{"formula": "silver pyrovanadate (Ag4V2O7)", "sg": "#61", "xc": "revPBE+D3", "lattice constant a [Å]": 10.856, "lattice constant b [Å]": 14.048, "lattice constant c [Å]": 18.715}
{"formula": "rock-salt HfC", "sg": "Fm-3m", "xc": "rev-vdW-DF2", "lattice constant a [Å]": 4.635, "expt.": "a = 4.64 Å"}
{"formula": "Lu7CsSe11", "sg": "#64", "xc": "revPBE", "lattice constant a [Å]": 16.270, "lattice constant b [Å]": 14.099, "lattice constant c [Å]": 19.879, "expt.": "a = 15.849, b = 13.858, c = 19.509 Å (293 K, diffraction, on the paper's own axes)"}
{"formula": "Ni5Pr", "sg": "#191", "xc": "DFT-LDA", "lattice constant a [Å]": 4.858, "lattice constant c [Å]": 3.853, "expt.": "a = 4.958, c = 3.98 Å (diffraction)"}
{"formula": "InTiNi2", "sg": "#225", "xc": "revTPSS", "lattice constant a [Å]": 6.032, "expt.": "a = 6.098 Å (X-ray diffraction)"}
{"formula": "GdFe3(BO3)4", "sg": "R32", "xc": "DFT (PBE)", "lattice constant a [Å]": 9.638, "lattice constant c [Å]": 7.692, "expt.": "a = 9.52, c = 7.544 Å (trigonal huntite type, single crystal, 293 K, hexagonal setting, single-crystal X-ray diffraction)"}
{"formula": "B3 beryllium sulphide", "xc": "revTPSS", "lattice constant a [Å]": 4.876, "expt.": "a = 4.87 Å (ZnS type)"}
{"formula": "lithium trihydrogen selenite (Li(H2SeO3)(HSeO3))", "sg": "#7", "xc": "rev-vdW-DF2", "lattice constant a [Å]": 5.461, "lattice constant b [Å]": 7.893, "lattice constant c [Å]": 7.096, "cell angle β [degrees]": 122.30}
{"formula": "Magnéli phase V5O9", "sg": "#2", "xc": "r²SCAN+U", "lattice constant a [Å]": 5.500, "lattice constant b [Å]": 6.962, "lattice constant c [Å]": 8.405, "cell angle α [degrees]": 70.55, "cell angle β [degrees]": 74.75, "cell angle γ [degrees]": 71.83, "expt.": "a = 5.467, b = 7.007 Å (X-ray diffraction, on the paper's own axes)"}
{"formula": "Lu5Ge3", "sg": "P63/mcm", "xc": "PBE+D3", "lattice constant a [Å]": 8.209, "lattice constant c [Å]": 6.117, "expt.": "a = 8.24, c = 6.17 Å (hexagonal)"}
{"formula": "Sn3NaK3Se8", "sg": "#125", "xc": "revPBE+D3", "lattice constant a [Å]": 8.009, "lattice constant c [Å]": 13.646}
{"formula": "InKSe2", "sg": "#15", "xc": "PBE+D3", "remark": "it relaxed far from the starting structure", "lattice constant a [Å]": 11.420, "lattice constant b [Å]": 11.440, "lattice constant c [Å]": 15.359, "cell angle β [degrees]": 96.91}
{"formula": "B2 AuEr", "xc": "DFT (PBE)", "lattice constant a [Å]": 3.567, "expt.": "a = 3.527 Å (diffraction)"}
{"formula": "Cs2ZnGe3Te8", "sg": "P212121", "xc": "PBE0", "lattice constant a [Å]": 8.262, "lattice constant b [Å]": 14.067, "lattice constant c [Å]": 18.981, "expt.": "a = 8.134, b = 13.114, c = 18.826 Å (293 K, diffraction, on the paper's own axes)"}
{"formula": "thallium metal (Tl)", "sg": "#194", "xc": "vdW-DF3-opt2", "lattice constant a [Å]": 3.518, "lattice constant c [Å]": 5.562, "expt.": "a = 3.46, c = 5.52 Å (hcp, 298 K)"}
{"formula": "TiMn2", "sg": "P63/mmc", "xc": "SCAN", "lattice constant a [Å]": 4.932, "lattice constant c [Å]": 7.809, "expt.": "a = 4.832, c = 7.93 Å (C14)"}
{"formula": "hauerite (manganese disulphide)", "xc": "HSE06+D3", "remark": "D3 may have made this false", "lattice constant a [Å]": 6.001, "expt.": "a = 6.083 Å (diffraction)"}
{"formula": "CrB-type scandium monosilicide", "sg": "#63", "xc": "DFT-LDA", "lattice constant a [Å]": 3.909, "lattice constant b [Å]": 9.732, "lattice constant c [Å]": 3.610, "expt.": "a = 3.988, b = 9.882, c = 3.659 Å (powder, experimental cell quoted from ICSD 42946, on the paper's own axes)"}
{"formula": "danburite (CaSi2B2O8)", "xc": "PBE0", "lattice constant a [Å]": 8.072, "lattice constant b [Å]": 7.734, "lattice constant c [Å]": 8.776, "expt.": "a = 8.038, b = 7.73, c = 8.752 Å (diffraction, on the paper's own axes)"}
{"formula": "AlNb2C MAX phase", "sg": "#194", "xc": "DFT (PBE)", "lattice constant a [Å]": 3.119, "lattice constant c [Å]": 13.940, "expt.": "a = 3.106 Å (powder, X-ray diffraction)"}
{"formula": "EuK2SiSe5", "sg": "#14", "xc": "DFT (r2SCAN)", "lattice constant a [Å]": 11.691, "lattice constant b [Å]": 9.872, "lattice constant c [Å]": 8.897, "cell angle β [degrees]": 91.18}
{"formula": "Fe3Y", "sg": "#166", "xc": "PBE+D3", "lattice constant a [Å]": 5.024, "lattice constant c [Å]": 23.983, "expt.": "a = 5.133, c = 24.6 Å (PuNi3 type)"}
{"formula": "holmium diboride (HoB2)", "sg": "#191", "xc": "DFT-LDA", "lattice constant a [Å]": 3.227, "lattice constant c [Å]": 3.768, "expt.": "a = 3.281 Å (AlB2 type)"}
{"formula": "GdCd4O(BO3)3", "sg": "Cm", "xc": "DFT (PBEsol)", "lattice constant a [Å]": 7.901, "lattice constant b [Å]": 15.649, "lattice constant c [Å]": 3.519, "cell angle β [degrees]": 100.01}